We ran r2SCAN on alpha-NaSbS2 and found that its E_f is -0.81 eV atom⁻¹. When Chevrel phase CaMo6S8 is calculated with r2SCAN, the E_f is -1.03 eV atom⁻¹. When Ti2B2C in P-6m2 is calculated with r2SCAN, the E_f is -0.77 eV atom⁻¹. When CsNaZnTe2 in C2/c is calculated with r2SCAN+rVV10, the power loss per hot electron to polar optical phonons is 0.719 eV/ps, the effective mass m* of hot electrons is 0.244 mₑ, the hot-hole energy loss rate via polar optical phonon emission is 1.845 eV/ps, the m* of hot holes is 1.332 mₑ and the dielectric factor 1/ε∞ − 1/ε_0 in the Fröhlich cooling rate is 0.1034. We ran r2SCAN on PdAs2O6 in P-31m and found that its mass per unit volume is 6.15 g/cm^3 and its energy relative to the most stable decomposition products is -22 meV per atom. When Zr6OsSb2 in P-62m is calculated with r2SCAN, the mass per unit volume is 8.27 g/cm^3, the energy relative to the most stable decomposition products is -7 meV per atom, the E_coh is 5.91 eV atom⁻¹ and the electronic DOS g(EF) is 0.92 per eV per atom. When AgInSn2S4 in C2/m is calculated with r2SCAN+rVV10, the mass per unit volume is 5.36 g/cm^3, the energy relative to the most stable decomposition products is 64 meV per atom and the E_coh is 3.62 eV atom⁻¹. When ErMgGa in P-62m is calculated with r2SCAN, the orientationally averaged coefficient of linear thermal expansion αL at room temperature from fully quasiharmonic r²SCAN calculations is 13.8 ppm/K, the fraction of the positive contribution to thermal expansion canceled by modes with negative Grüneisen parameters at room temperature (r2SCAN) is 0.0 % and the isentropic pressure derivative of temperature (∂T/∂p)_S at room temperature (r2SCAN meta-GGA) is 6.5 K/GPa. We ran r2SCAN on marcasite-type FeP2 and found that its lattice thermal conductivity anisotropy κ_max/κ_min at room temperature (r2SCAN) is 1.2, its lattice thermal conductivity along the least conductive direction at room temperature (r2SCAN) is 73.66 W/m·K, its r2SCAN Boltzmann-equation mean phonon linewidth relative to frequency at room temperature is 0.2 %, its phonon thermal conductivity κph in the direction where it is highest, from the Boltzmann equation with r2SCAN at room temperature is 88.93 W/m·K, its thermal-conductivity-weighted median phonon mean free path at room temperature from r2SCAN BTE calculations is 65.4 nm and its r2SCAN-BTE orientationally averaged lattice thermal conductivity at room temperature in the isotopically pure limit is 82.56 W/m·K. When Pd4SiP in P4/mmm (wavelength: 532, thickness: 10) is calculated with PBEsol, for the best-conducting or the mean polarisation, the energy ħω_pl of the lowest plasma resonance (highest-conductivity or mean polarisation) is 19.94 eV. We ran r2SCAN on AgZnF3 in Pm-3m and found that its atomic volume is 12.7 Å3/atom. Experiment gives it a volume of 11.77 Å³/atom (diffraction). When alpha-PbO2-type GeO2 in Pbcn is calculated with r2SCAN, the largest principal effective mass of holes is 12.691 mₑ and the energy separation to the next band at the valence band maximum is 0.15 eV. We ran a relaxation time of 10 fs in r2SCAN with spin-orbit coupling on PdBr2 in C2/c (temperature: 600, doping: 21) and found that its doping-optimized n-type power factor at 600 K for a 10 fs scattering time is 33.0 μW/(cm K²) and its power factor S²σ at optimal hole doping at 600 K for a relaxation time of 10 fs is 19.1 μW/(cm K²). When tetragonal Mo5Si3 in I4/mcm is calculated with r2SCAN, the atomic volume is 14.2 Å3/atom. In experiments on it, the volume is 14.17 Å³/atom (diffraction). We ran PBEsol on NaPtB in Pbam and found that its theoretical bandgap is 0.00 eV. We ran PBEsol, with HSE06's band energies on cubic BP (carriers: holes) and found that its hole mobility along the highest-mobility axis (full matrix elements) is 1100 cm2/V·s, its p-type weighted mobility μp(md*/m0)^(3/2) is 940 cm2/V·s, its hole transport relaxation time τh is 270 fs, its magnitude of the Seebeck coefficient at a hole concentration of 10¹⁸ cm⁻³ in that model is 440 μV/K, its ρ_acoustic/ρ_total for holes, to the nearest 5% is 55 % and its hole density-of-states effective mass (HSE06 bands) is 0.92 mₑ.